Calculated properties

| Crystal | Symmetry | Case | Functional | Result | measured |
|---|---|---|---|---|---|
| TiZr2S5Se | Cm, No. 8 | - | HSE06+D3 | computed lowest direct band-gap energy E_dir 1.448 eV; hole conductivity effective mass (directional harmonic mean) 0.327 mₑ | - |
| Mg2AgF5 | Cmcm, No. 63 | ε_biax = -2% in the (001) plane | LDA | computed lowest direct band-gap energy E_dir 1.863 eV | - |
| ordered Na0.5Li0.5NbSe2 | P-3m1, No. 164 | - | DD-r²SCANH | computed lowest direct band-gap energy E_dir 1.860 eV | - |
| C16H48Ge4Ga2P2 | P-1, No. 2 | - | HSE06+D3 | computed lowest direct band-gap energy E_dir 5.116 eV | - |
| Si2CP4 | Aea2, No. 41 | - | sX-LDA | computed lowest direct band-gap energy E_dir 0.930 eV | - |
| TlAlF6 | R-3, No. 148 | - | RS-DDH | computed lowest direct band-gap energy E_dir 7.649 eV | - |
| Ag4SeF2 | I4/mmm, No. 139 | constrained to the Ag4SF2 lattice | HSE06+D3 | computed lowest direct band-gap energy E_dir 3.314 eV | - |
| C6H18N8O6S2 | P-1, No. 2 | (001) plane strained biaxially by -3.6%, remaining dimensions unchanged | HSEsol | computed lowest direct band-gap energy E_dir 4.059 eV | - |
| C13H11Br2N2Sb | Cm, No. 8 | - | BEEF-vdW | computed lowest direct band-gap energy E_dir 2.167 eV | - |
| palmierite-type Sr3V2O8 | - | (0001) plane strained biaxially by +3%, remaining dimensions unchanged | r2SCAN | computed lowest direct band-gap energy E_dir 4.130 eV | unstrained Sr3V2O8 (R-3m): band gap 3.75 eV (powder, UV-vis diffuse reflectance) |
| Ca2ZnSb2 | C2/m, No. 12 | (010) plane strained biaxially by +2%, remaining dimensions unchanged | HSE06 | computed lowest direct band-gap energy E_dir 0.386 eV; energy relative to the unstrained structure 6.569 meV/atom; average of the two in-plane principal stresses (tension taken as positive) 1.809 GPa | - |
| C4H4N8O2 | P2_1/c, No. 14 | external pressure of 4.5 GPa | rev-vdW-DF2 | computed lowest direct band-gap energy E_dir 2.098 eV | - |